Simulation summary

formula, symmetry, functional, volume per atom [Å³/atom], measured
ZnTiW(PO4)3, #161, r2SCAN+U, 13, -
Mn2AmCmO6, #31, r2SCAN+U, 12, -
CuPuBr6, #12, r2SCAN+U+rVV10, 30, -
Cs2TlCl3, R-3c, r2SCAN+rVV10, 38, -
NdNi2Sb2, I4/mmm, r2SCAN meta-GGA, 20, -
LiBaCeCl6, #163, r2SCAN+U, 31, -
Li2AgPtF8, #65, r2SCAN meta-GGA, 12, -
Sr4Al6PoO12, #217, r2SCAN meta-GGA, 18, -
Sr2CrZrO6, #87, r2SCAN+U, 12, -
C4H10ClNO, P-1, r2SCAN+rVV10, 9, volume 9.23 Å³/atom (diffraction)
Ni4Se3S, #31, r2SCAN meta-GGA, 16, -
TlHgO, C2/m, r2SCAN+rVV10, 23, -